Simulation summary

We ran DFT (PBEsol) on monoclinic Bi4BrO4P (C2/m) (in the Bi4PO4I lattice) and found that its avg. NN distance r_NN is 2.408 angstrom and its mean distance between the bromine site and the 22 closest atoms is 3.687 angstrom.
When trigonal CdSe2Zn (P3m1) is calculated with DFT (PBEsol), the average volume per atom is 25.1 Å³ per atom.
When tetragonal tungsten silicide (-2% strain applied along the [001] axis) is calculated with DFT (PBEsol), the N(E) within ~0.2 eV of E_F is 0.079 states/eV per atom, the strain energy E_s is 9.396 meV per atom and the longitudinal stress in uniaxial tension (+) or compression (−) is -11.41 GPa.
We ran DFT (PBEsol) on cubic BaZrO3 (Pm-3m) (+2.4% uniaxial strain along [111], other dimensions held) (remark: without LO-TO splitting) and found that its highest Γ-point phonon frequency is 480 cm⁻¹. Measurements on unstrained BaZrO3 (cubic perovskite, Pm-3m) find a highest zone-centre phonon of 520 cm⁻¹ (ceramic, IR spectroscopy).
We ran DFT (PBEsol) on CuGaW2O8 (P2) (+0.75% biaxial strain in the (100) plane) and found that its electron effective mass m* is 1.53 m0.
When orthorhombic Ge2NbSi2Ti3 (Pmmm) is calculated with RPBE, the N(E) within ~0.2 eV of E_F is 0.593 states/eV per atom.
When orthorhombic CoCu4Ni2 (Imm2) is calculated with DFT (PBE), the N(E) within ~0.2 eV of E_F is 1.047 states/eV per atom, the DOS spin polarization near E_F is -59.04 % and the maximum atom-resolved spin moment is 1.622 μ_B.
When reidite (zirconium(IV) silicate) (I4_1/a) (ε_biax = +1% in the (001) plane) is calculated with DFT (PBE), the a-axis length is 4.820 angstrom, the unit-cell parameter c is 10.52 angstrom, the crystal density is 4.982 g/cm³, the avg. NN distance r_NN is 1.757 angstrom, the min. O–1NN distance is 1.673 angstrom and the maximum distance from O to its first-shell neighbors is 1.673 angstrom. Experiment gives ZrSiO4 (scheelite, I41/a) a = 4.734, c = 10.481 Å (quenched from high pressure, X-ray diffraction). Experiment gives unstrained ZrSiO4 (reidite, scheelite type, I41/a) a density of 5.16 g/cm³.
When Sn3Ge3As8 (R3) is calculated with DFT (PBE), the a-axis length is 12.70 angstrom, the unit-cell parameter c is 7.854 angstrom, the crystal density is 5.332 g/cm³, the avg. NN distance r_NN is 2.546 angstrom, the min. Ge–1NN distance is 2.489 angstrom and the maximum distance from Ge to its first-shell neighbors is 2.545 angstrom.
We ran DFT (PBEsol) on NdNiPdAl3 (P63/mmc) (-0.5% biaxial strain in the (0001) plane) and found that its maximum atom-resolved spin moment is 2.985 μ_B and its half-trace of the in-plane stress tensor (compression negative) is -0.765 GPa.
We ran LAK on trigonal Mo2NbSe8W (P3m1) and found that its N(E) within ~0.4 eV of E_F is 0.200 states/eV per atom.
When trigonal Al10NbW (P312) (ε_biax = +1% in the (0001) plane) is calculated with DFT (PBE), the average volume per atom is 16.2 Å³ per atom.
We ran DFT (PBE) on monoclinic Fe2OTe (P2_1/m) (in the Co2OTe lattice) and found that its net magnetization is 0.00 μB/atom.
We ran DFT (r2SCAN) on monoclinic O8ScTa2Y (P2) and found that its a-axis length is 4.973 angstrom, its cell parameter along the b axis is 5.685 angstrom, its unit-cell parameter c is 5.201 angstrom, its crystal density is 7.054 g/cm³, its avg. NN distance r_NN is 1.968 angstrom and its ∠(a, c) of the conventional cell is 93.24 °.
We ran WC on tetragonal C2TaW (P4/mmm) (in the NbTaC2 lattice) and found that its N(E) within ~0.2 eV of E_F is 0.429 states/eV per atom and its mean Fermi velocity ⟨v_F⟩ is 7.857 10⁵ m/s.
We ran HSE06@PBE on α-LiAlO2 (R-3m) (+0.5% uniaxial strain along [0001]) and found that its calculated band gap E_g is 8.30 eV.
We ran MACE-MPA-0 (machine-learned potential) on rhombohedral BiLiO2 (R-3m) and found that its lowest q = 0 optical phonon frequency ν_opt (minus sign if imaginary) is -162.6 cm⁻¹.
When 24R-carborundum (R3m) (+3.6% shear, axes [0001] and [1-100]) is calculated with GFN1-xTB (tight binding), the electron effective mass m* is 0.63 m0. Experimentally, unstrained SiC (alpha, wurtzite, P63mc) has an electron mass of 0.6 m_e (300 K).
We ran PBE+D3(BJ) on W2Mo2Se7Te (P3m1) (+1% biaxial strain in the (0001) plane) and found that its a-axis length is 3.338 angstrom, its unit-cell parameter c is 25.67 angstrom, its crystal density is 8.311 g/cm³, its avg. NN distance r_NN is 2.555 angstrom, its min. W–1NN distance is 2.546 angstrom and its maximum distance from W to its first-shell neighbors is 2.548 angstrom.
When hexagonal tantalum(III) nitride (TaN) (P6_3/mmc) is calculated with DFT (PBE), the average volume per atom is 10.9 Å³ per atom. In the lab, it shows a volume of 9.89 Å³/atom (diffraction).
When rhombohedral GaIn3S2Se2 (R3m) is calculated with r2SCAN+D3(BJ), the electron effective mass m* is 0.18 m0.
We ran BLYP on tetragonal Pb2SSe (P4/mmm) (+1% strain applied along the [001] axis) and found that its lowest q = 0 optical phonon frequency ν_opt (minus sign if imaginary) is -70.53 cm⁻¹.
We ran RPBE on NiAl2 (Immm) and found that its lowest q = 0 optical phonon frequency ν_opt (minus sign if imaginary) is 206.5 cm⁻¹.
We ran DFT (PBE) on orthorhombic Ge6NbTi2 (C222) (ε_biax = -2% in the (010) plane) and found that its average volume per atom is 15.7 Å³ per atom.
We ran DFT (r2SCAN) on monoclinic Al7Ni (C2/m) (ε_biax = -0.75% in the (001) plane) and found that its average volume per atom is 14.8 Å³ per atom.
When tetragonal O6Pb2SnTi (I4mm) (3 GPa) is calculated with DFT (PBE) (remark: doubtful: the cell's symmetry or starting geometry may have kept it from a lower structure), the a-axis length is 5.538 angstrom, the unit-cell parameter c is 9.037 angstrom, the crystal density is 8.111 g/cm³, the avg. NN distance r_NN is 2.042 angstrom, the min. O–1NN distance is 1.763 angstrom and the maximum distance from O to its first-shell neighbors is 2.050 angstrom.
When rock salt manganous oxide (Fm-3m) is calculated with DFT (PBEsol) (remark: not the ground state), the net magnetization is 2.26 μB/atom.
When Se4Y2Zn spinel is calculated with PET-OMat-S (machine-learned potential), the average volume per atom is 27.4 Å³ per atom.
We ran LDA (VWN) on tetragonal C2HfTa (P4/mmm) (in the TiTaC2 lattice) and found that its N(E) within ~0.2 eV of E_F is 0.257 states/eV per atom and its mean Fermi velocity ⟨v_F⟩ is 8.105 10⁵ m/s.
When orthorhombic NbO5Ta (Pmc2_1) is calculated with HSE06@PBE, the calculated band gap E_g is 4.64 eV.
When rhombohedral C2CaK2O6 (R-3m) (+1.5% strain applied along the [1-100] axis) is calculated with MACE-MPA-0+D3(BJ) (machine-learned potential), the average volume per atom is 14.1 Å³ per atom. Experimentally, unstrained C2CaK2O6 (R-3m) has a volume of 13.80 Å³/atom (diffraction).
When wurtzite GeSi (-1% strain applied along the [1-100] axis) is calculated with Tersoff (force field), the strain energy E_s is 0.970 meV per atom and the longitudinal stress in uniaxial tension (+) or compression (−) is -1.462 GPa.